Computed values

## trigonal VSn₄Te₁₀ (vanadium tin telluride) [P3̄m1], -2% uniaxial strain along [11-20]
HISS results
maximum spin magnetic moment on a single atom: 2.270 μB

## NbMoSeTe3 [P-6m2]
MS-PBEl results
DOS within ~0.4 eV of EF: 0.545 states/eV per atom

## trigonal Mg6 S1 Se4 Te1 [P3m1]
DFT-LDA results
effective mass of electrons: 0.19 m₀

## NbMo3CN3 [P3m1]
DFT (PBEsol) results
average volume per atom: 10 Å³/atom

## TiHf2VO8 [C222]
r2SCAN meta-GGA results
spin polarization around the Fermi energy: 98.55 %
maximum spin magnetic moment on a single atom: 0.875 μB

## Sr6IrO [P-31m], +1.6% uniaxial strain along [0001]
HISS results
average volume per atom: 41 Å³/atom

## cubic Cs₂CrBr₆ (cesium chromium bromide) [Fm3̄m], +3% uniaxial strain along [110]
optB88-vdW results
average volume per atom: 32 Å³/atom

## rhombohedral Sn₃ZnSe₄ (tin zinc selenide) [R3̄m]
DFT (PBEsol) results
DOS within ~0.2 eV of EF: 0.100 states/eV per atom

## tetragonal Cd1 Hg1 Se1 Te1 [P4̄m2]
PBE0-1/3 results
computed Eg: 1.6 eV

## tetragonal P1 Se1 U1 [P4/nmm]
DFT (PBEsol) results
DOS within ~0.2 eV of EF: 1.942 states/eV per atom
spin polarization around the Fermi energy: 79.17 %
maximum spin magnetic moment on a single atom: 1.915 μB
expt.: ordered moment 1.35 μB (for U, 4 K, neutron powder diffraction)

## tetragonal Li-Hf-Rh-Zn compound LiHfRh₄Zn₂ [P4/mmm]
PET-MAD-S 1.6 (machine-learned potential) results
bulk modulus: 168 GPa

## trigonal PbMnCdF₆ (lead manganese cadmium fluoride) [P312]
TPSSh results
net spin moment: 0.6 μB/atom

## trigonal InGaP₂ (indium gallium phosphide) [P3m1], +0.75% biaxial strain in the (0001) plane
vdW-DF-cx results
computed lowest direct bandgap: 0.591 eV
expt.: unstrained Ga0.5In0.5P (alloy, F-43m): band gap 1.9 eV (298 K, direct, disordered, lattice-matched to GaAs, spectroscopic ellipsometry)

## rhombohedral Ti₃Te₄ (titanium telluride) [R3̄], +1% biaxial strain in the (0001) plane
r2SCAN meta-GGA results
strain perpendicular to the (0001) plane: -1.151 %

## Rb2MgHgF6 [Fm-3m]
DFT (PBEsol) results
unit-cell parameter a: 8.571 angstrom
mass per unit volume: 5.379 g/cm^3
mean nearest-neighbour distance: 2.232 angstrom

## orthorhombic Ge1 Li2 O3 [Imm2]
SOGGA results
remark: doubtful: it includes the strain energy of another functional's geometry
ΔEf: -2.0 eV per atom

## Nb6Mg3Ag [Amm2]
PET-OMat-S (machine-learned potential) results
ΔEf: 0.1 eV per atom

## hexagonal Y₃O (yttrium oxide) [P6₃22]
HSE06 hybrid DFT results
computed Eg: 0.0 eV

## cubic Hf-Pd-Cu-In compound HfPdCuIn [F4̄3m]
LDA (VWN) results
DOS within ~0.2 eV of EF: 0.395 states/eV per atom
mean carrier speed at the Fermi energy: 5.135 10⁵ m/s

## trigonal C6 Mo2 Si3 V1 [P3m1], +2% uniaxial strain along [1-100]
r2SCAN meta-GGA results
computed Eg: 0.0 eV

## cubic Zr-Ru-Co-Ga compound ZrRuCoGa [F4̄3m]
PET-OMat-S (machine-learned potential) results
bulk modulus: 179 GPa

## monoclinic I1 Pb1 Sb1 Se2 [C2/m], at 6 GPa
HSE06 hybrid DFT results
average volume per atom: 29 Å³/atom

## trigonal Al1 Bi1 In1 P1 [P3m1]
PET-OMat-S (machine-learned potential) results
ΔEf: 0.0 eV per atom

## hexagonal Nb-Mo-Ir compound NbMoIr₆ [P6̄m2]
PET-OMAD-S (machine-learned potential) results
GH: 178.7 GPa
aggregate Young's modulus Y (VRH): 456.0 GPa
elastic modulus C11: 581.5 GPa
elastic modulus C12: 222.2 GPa
elastic modulus C13: 199.0 GPa
elastic modulus C33: 655.0 GPa

## rhombohedral C4 Si1 [R3m], -1.2% uniaxial strain along [0001]
PET-MAD-S 1.6+D3(BJ) (machine-learned potential) results
energy difference ΔE with respect to the unstrained lattice: 3.196 meV atom⁻¹
uniaxial stress σ (positive in tension): -11.46 GPa

## ilmenite-type ZnSnO₃, +1% uniaxial strain along [0001], other dimensions held
r2SCAN meta-GGA results
effective mass of electrons: 0.22 m₀

## TiP [Fm-3m], on the lattice of ScP
MACE-MPA-0 (machine-learned potential) results
bulk modulus: 45 GPa

## triclinic C₂₀H₁₄MnO₁₀ [P1̄]
rVV10 results
remark: doubtful
effective mass of electrons: 3.66 m₀

## tetragonal Sc-Hf-Ni compound Sc₄HfNi₅ [P4/mmm]
HSE06 hybrid DFT results
DOS within ~0.2 eV of EF: 0.428 states/eV per atom

## rhombohedral NaCa₃Ta₄N₈ (sodium calcium tantalum nitride) [R3̄m], +1.5% uniaxial strain along [11-20]
DFT (PBEsol) results
DOS within ~0.4 eV of EF: 0.299 states/eV per atom
energy difference ΔE with respect to the unstrained lattice: 3.024 meV atom⁻¹
uniaxial stress σ (positive in tension): 5.596 GPa

## MnPd4 [P-1], -0.5% uniaxial strain along [010]
r2SCAN meta-GGA results
average volume per atom: 15 Å³/atom

## tetragonal Hf-Ir-In compound Hf₅IrIn₄ [P4/mmm]
r2SCAN meta-GGA results
mass per unit volume: 12.53 g/cm^3
mean nearest-neighbour distance: 2.995 angstrom
unit-cell parameter a: 3.072 angstrom
c: 21.68 angstrom
first-shell ⟨d⟩ at the Hf site: 3.053 angstrom